Simulation summary

When KI (Fm-3m) is measured, the highest zone-centre phonon is 101 cm⁻¹ (film, far-infrared transmission). At the PET-OMAD-S (machine-learned potential) level, KI in Fm-3m (at 3 GPa) (remark: without LO-TO splitting) shows a highest optical phonon frequency at Γ of 140 1/cm.

According to PBE+D3, AgSb in P-6m2 (remark: without LO-TO splitting) has a highest optical phonon frequency at Γ of 130 1/cm.

At the PBEsol level, rhombohedral PbHgO2 in No. 166 (at the lattice parameters of BaHgO2) (remark: without LO-TO splitting) shows a highest optical phonon frequency at Γ of 578 1/cm.

According to PBEsol, rock-salt zirconium(III) nitride (remark: without LO-TO splitting) has a highest optical phonon frequency at Γ of 501 1/cm.